Benchmark for K3Nb2AsSe11 (Cc)

Volume. Experiment gives 27.76 Å³/atom (diffraction). Calculations give 27.95 Å³/atom with optB88-vdW, 29.95 Å³/atom with PBE, 28.04 Å³/atom with r2SCAN+D4, 29.54 Å³/atom with PBE0, 28.63 Å³/atom with revTPSS, 27.15 Å³/atom with PBEsol, 27.53 Å³/atom with r2SCAN+D3, 29.78 Å³/atom with LAK, 28.43 Å³/atom with SCAN, 25.43 Å³/atom with LDA, 29.12 Å³/atom with HSE06, 28.75 Å³/atom with AM05, 27.42 Å³/atom with optB86b-vdW and 28.88 Å³/atom with r2SCAN.